Simulation summary

Crystal & Symmetry & Case & expt. & Theory & Remark & Result \\
\hline
hexagonal cadmium telluride(11$\bar{2}$0) surface & - & thickness t = 6.9 Å & CdTe (F-43m): ionisation energy 5.78 eV & DFT-r2SCAN & - & ionization energy 5.72 eV \\
Al2O3 & - & (0001) film, about 9 Å thick, with In for the outermost Al & - & DFT-PBEsol & - & ionization energy 4.52 eV \\
Sr$_7$Mg & P$\bar{6}$m2, No. 187 & - & - & PET-OMat-S (machine-learned potential) & - & transverse speed of sound in a polycrystal 1.339 km/s; elastic Debye temperature 121.3 K \\
sodium yttrium chloride (Na$_3$YCl$_6$) & R$\bar{3}$, No. 148 & (11$\bar{2}$0) surface plane, thickness t = 7.0 Å & - & DFT-r2SCAN & - & ionization energy 7.44 eV \\
Si2N2O & Cmc21 & (110) surface, 4.7 Å film & - & HSE06@PBE & - & ionization energy 7.70 eV \\
In$_5$Sb$_4$Bi(11$\bar{2}$0) surface & R3m, No. 160 & thickness t = 7.0 Å & - & DFT-PBEsol & doubtful: the gap is so narrow that the bands may be crossed or inverted & computed smallest direct gap 0.449 eV \\
Si$_5$C(11$\bar{2}$0) surface & P3m1, No. 156 & thickness t = 3.6 Å & - & PW91 & doubtful: it includes the strain energy of another functional's geometry & surface energy 0.68 J/m2 \\
Ag$_3$In & - & (10$\bar{1}$0)-oriented slab, ~8 Å thick, outermost In replaced by Sb & - & WC & doubtful & density of states within about 0.2 eV of the Fermi level 0.444 states/eV per atom \\
CoNiSi4 & R-3m & (11-20) surface, 7.6 Å film & - & DFT (LDA) & doubtful: it includes the strain energy of another functional's geometry & surface energy 1.94 J/m2 \\
hafnia (HfO$_2$) & - & (001)-oriented slab, ~8 Å thick, outermost Hf replaced by Ti & - & DFT-PBE & - & ionization energy 6.15 eV \\
HfSTe & P3m1, No. 156 & ultrathin sheet, 4-layer slab & - & vdW-DF-cx & - & computed band gap 0.00 eV \\
CoAl$_2$ & P$\bar{3}$m1, No. 164 & Zn atom occupying a Co lattice site (Zn$_{\mathrm{Co}}$), x_Zn = 25% & - & DFT-PBEsol & - & density of states within about 0.4 eV of the Fermi level 0.653 states/eV per atom; spin polarisation near the Fermi level -34.17 %; net spin moment of the cell 3.602 μB; largest spin moment on one atom 1.467 μB \\
Mg$_3$Zn$_2$O$_5$ & R$\bar{3}$m, No. 166 & neutral Mg vacancy (V$_{\mathrm{Mg}}$) (site 2 of 2), vs. pure elements, 40 atoms/cell & - & DFT (LDA) & doubtful: it includes the strain energy of another functional's geometry & formation energy 8.61 eV \\
gray antimony (Sb) & - & substitutional Pb atom (Pb$_{\mathrm{Sb}}$), substitution level 1/32 & - & LAK & doubtful & density of states within about 0.4 eV of the Fermi level 0.187 states/eV per atom \\
TiSi3O8 & Immm & P substituting for O (site 2 of 3), 1 in 24 & - & PW91 & - & net spin moment of the cell 1 μB; largest spin moment on one atom 0.685 μB \\
α-gallium(III) oxide(0001) surface & R$\bar{3}$c, No. 167 & thickness t = 4.5 Å & - & PBE0@PBE & - & ionization energy 7.84 eV \\
tetragonal chromium monoboride & I4$_1$/amd, No. 141 & - & CrB (Cmcm): volume 8.50 Å³/atom (diffraction) & DFT-r2SCAN & - & volume 8.2 Å³/atom \\
BeCd$_2$Te$_3$ & P3m1, No. 156 & Bi atom occupying a Te lattice site (Bi$_{\mathrm{Te}}$) (next to 3 Be and 1 Cd), substitution level 1/12 & - & DFT-PBEsol & - & substitution energy 1.74 eV \\
orthorhombic TlF & Pbcm & sheet, 1 layer & - & HSE06@PBE & - & computed smallest direct gap 4.609 eV \\
Sn$_3$Si$_2$GeO$_{12}$ & P2, No. 3 & - & - & DFT-r2SCAN & doubtful: the cell and its end members may not have kept one structure & energy of mixing from SnSiO4 and SnGeO4 in the P2 structure -6.401 meV/atom \\
MoSeTe & C2/m, No. 12 & ultrathin sheet, 1L nanosheet & - & DFT (LDA) & - & computed band gap 1.21 eV \\
wurtzite aluminum nitride & - & - & band gap 6.28 eV (hexagonal, 0 K) & vdW-DF-cx & - & computed band gap 4.18 eV \\
omeiite (OsAs$_2$) & Pnnm, No. 58 & - & a = 5.412, b = 6.19, c = 3.013 Å (on the paper's own axes) & DFT-r2SCAN & - & lattice constant a 5.422 Å; lattice constant b 6.208 Å; lattice constant c 3.040 Å \\
fluorite-type Al$_2$Cu & - & - & Al2Cu (Al2Cu type, I4/mcm): band gap 0 eV (a metal, no gap) & DFT (LDA) & - & computed band gap 0.00 eV \\